First-principles data

We ran PBEsol on AlCuS2 (P6_3/mmc, #194) (+2.4% uniaxial strain parallel to [11-20]) and found that its calculated band gap Eg is 1.3 eV. Experimentally, unstrained AlCuS2 (chalcopyrite, I-42d) has a band gap of 3.5 eV (298 K).
We ran HSE06 on BiSnInAu3 (R3, #146) and found that its calculated band gap Eg is 0.0 eV.
When MoTiW2Te8 (P-6m2, #187) (+1.5% uniaxial strain parallel to [11-20]) is calculated with HISS (remark: doubtful), the calculated band gap Eg is 0.2 eV.
When A15 V3Ga (Pm-3n) (-1.5% biaxial strain in the (001) plane) is calculated with r2SCAN, the calculated band gap Eg is 0.0 eV. In the lab, unstrained V3Ga (Pm-3n) shows a band gap of 0 eV (a metal, no gap).
When Cd2ZnC3N6 (C2/m, #12) (at a pressure of 16 GPa) is calculated with HSE06, the calculated band gap Eg is 3.4 eV.
When NbRhPb (F-43m) (on the lattice of NbRhSn) is calculated with revM06, the calculated band gap Eg is 2.9 eV.
We ran HSE06 on SnZnN2 (R-3m, #166) and found that its calculated band gap Eg is 2.0 eV.
We ran HSE06 on rock-salt CaO (Fm-3m) (-1.6% biaxial strain in the (111) plane) and found that its calculated band gap Eg is 5.2 eV. As measured, unstrained CaO (Fm-3m) has a band gap of 6.9 eV (direct, optical).
When Ga3Al3InP4Sb3 (Cm, #8) is calculated with LDA, the calculated band gap Eg is 0.3 eV.
We ran HSE06 on Ge4S2SeTe (R3m, #160) (remark: doubtful: the cell's symmetry or starting geometry may have kept it from a lower structure) and found that its calculated band gap Eg is 0.2 eV.
When Mg5CaAs4 (P-3m1, #164) (under biaxial strain of -4.5% in the (10-10) plane) is calculated with HSE12, the calculated band gap Eg is 1.5 eV.
We ran WC on rock-salt GaN (Fm-3m) (+2% uniaxial strain along [001]) and found that its calculated band gap Eg is 0.3 eV. Measurements on unstrained GaN (hexagonal, P63mc) find a band gap of 3.44 eV (298 K).
When Mg6SeS5 (P-62m, #189) is calculated with HSEsol, the calculated band gap Eg is 4.1 eV.
When CuNaC2 (P4/mmm, #123) (-0.5% uniaxial strain parallel to [100]) is calculated with GW (G0W0 from r²SCAN), the calculated band gap Eg is 2.0 eV.
When VZnO3 (Cmcm, #63) is calculated with HSE06, the calculated band gap Eg is 3.9 eV.
When ZnHfN2 (I-42d) is calculated with HSEsol, the calculated band gap Eg is 3.2 eV.
When CaBa (P-3m1, #164) is calculated with HSE06, the calculated band gap Eg is 0.0 eV.
We ran HSE06 on Ti2MgO5 (Cmcm, #63) and found that its calculated band gap Eg is 4.7 eV. In experiments on Ti2MgO5 (Cmcm), the band gap is 3.4 eV (pseudobrookite).
We ran revTPSS on Ti3C2P (P6_3/mmc, #194) and found that its calculated band gap Eg is 0.0 eV.
We ran HSE12s on Sn3Si7 (I-4m2) (-1.5% biaxial strain in the (001) plane, other dimensions held) and found that its calculated band gap Eg is 0.0 eV.
When Sr5Mg (P4/mmm) is calculated with HSE06, the calculated band gap Eg is 0.0 eV.
When GaBa3O (Pm-3m, #221) (at the lattice parameters of Ca3GaO) is calculated with HSE06, the calculated band gap Eg is 0.0 eV.
We ran HSE12 on ZrGe (Cmcm) (+3% biaxial strain in the (001) plane) and found that its calculated band gap Eg is 0.0 eV. Measurements on unstrained ZrGe (Pnma) find a band gap of 0 eV (metallic, no gap).
We ran SCAN+rVV10 on RbH2I (Pmmn, #59) and found that its calculated band gap Eg is 4.9 eV.
We ran HSE06 on MgZn2O3 (P-3m1) and found that its calculated band gap Eg is 3.7 eV. As measured, MgZn2O3 (alloy, P63mc) has a band gap of 3.99 eV (film, optical transmission).
When Be2PN3 (Cmc2_1, #36) is calculated with GW (G0W0 from r²SCAN), the calculated band gap Eg is 6.8 eV.
When Zn3Cd3S2Te4 (P3m1, #156) is calculated with AK13, the calculated band gap Eg is 1.2 eV.
When AlSiS (R-3m, #166) is calculated with HSE06, the calculated band gap Eg is 1.6 eV.
We ran r2SCAN on Ga3InAs2P2 (Amm2, #38) and found that its calculated band gap Eg is 0.9 eV.
We ran optB88-vdW+U on kesterite-type ZnCu2GeS4 (under biaxial strain of +2% in the (100) plane) and found that its calculated band gap Eg is 1.2 eV. Experimentally, unstrained ZnCu2GeS4 (I-4) has a band gap of 2.25 eV (single crystal, spectroscopic ellipsometry at room temperature).
When cubic InN is calculated with HSE06, the calculated band gap Eg is 0.5 eV. Measurements on InN (F-43m) find a band gap of 0.61 eV (zincblende, direct).
We ran HSE06 on Sn3MgO4 (Amm2) and found that its calculated band gap Eg is 1.5 eV.